Compound & Symmetry & Case & Functional & Remark & Result & expt. \\
\hline
wurtzite mercury(II) sulfide & - & - & r2SCAN meta-GGA & - & formation energy -0.20 eV atom⁻¹ & HgS (phase not stated): formation enthalpy -58.2 kJ/mol (298 K) \\
tetragonal AuCl2Li & P42/mcm & - & r2SCAN meta-GGA & - & volume per atom 25.7 Å³/atom & - \\
orthorhombic LiFePO4 (lithium iron(II) phosphate) & Cmcm & - & r2SCAN+U & - & volume per atom 10.1 Å³/atom & LiFePO4 (Pnma): volume 10.39 Å³/atom (293 K, diffraction) \\
SrTcSbF & P4/nmm & - & r2SCAN meta-GGA & - & density 6.50 g/cm3; energy relative to competing phases 102 meV per atom; cohesive energy per atom 4.66 eV atom⁻¹; density of states at the Fermi level 0.31 per eV per atom & - \\
cubic B6Ni20U3 & Fm-3m & - & r2SCAN meta-GGA & the magnetic order is undecided & magnetic moment per atom 0.13 μB/atom & - \\
MgCoGe & P4/nmm & - & r2SCAN+rVV10 & - & formation energy -0.21 eV atom⁻¹ & - \\
PaSi3 & Pm-3m & - & r2SCAN meta-GGA & - & compression modulus 124 GPa & - \\
tetragonal Bi2Th & P4/nmm & - & PET-OMat, Reuss's bound at 300 K, on a structure that the potential relaxed and DFT didn't & - & MLIP-predicted bulk modulus (Reuss average) at 300 K 59.8 GPa & - \\
PuO2(OH)2·H2O & P1 & - & r2SCAN+rVV10 & - & volume per atom 11.6 Å³/atom & - \\
orthorhombic Rb2O2 (dirubidium peroxide) & Immm & - & r2SCAN meta-GGA & - & density 3.81 g/cm3; cohesive energy per atom 2.92 eV atom⁻¹ & density 3.8 g/cm³ (orthorhombic, 298 K) \\
cubic GaNbRh2 & Fm-3m & - & DFT (PBE) & - & density 10.04 g/cm3; cohesive energy per atom 5.76 eV atom⁻¹; density of states at the Fermi level 1.49 per eV per atom & - \\
rhombohedral AcO3Ti & R-3c & double counting: following, kelvin: 600 & PBEsol+DMFT at 600 K, paramagnetic & - & paramagnetic DMFT band gap 0.0 eV; effective mass enhancement from dynamical mean-field theory 2.0; Sommerfeld coefficient γ per formula unit from DMFT 10.8 mJ/(mol K²); largest PM-state long-lived site magnetic moment along one axis calculated with DMFT 0.5 μ_B; largest single-axis instantaneous local moment from dynamical mean-field theory 1.35 μ_B & - \\
orthorhombic LiMn3Pt2Sn3 & Imm2 & - & r2SCAN meta-GGA & - & maximum on-site magnetic moment 4.10 μ_B; Js 0.77 T; absolute value of the spin polarization at EF 3 %; energy by which FM order is favored over the best competing order 70 meV per magnetic atom & - \\
rhombohedral HfLuO4Rb & R3m & - & HSEsol & - & formation energy -3.18 eV atom⁻¹ & - \\
tetragonal AgGdSe2 & I41md & - & r2SCAN meta-GGA & - & formation energy -1.37 eV atom⁻¹ & - \\
AlAsO3 & P21/c & - & HSE06 hybrid DFT & - & calculated min. direct gap 5.92 eV & - \\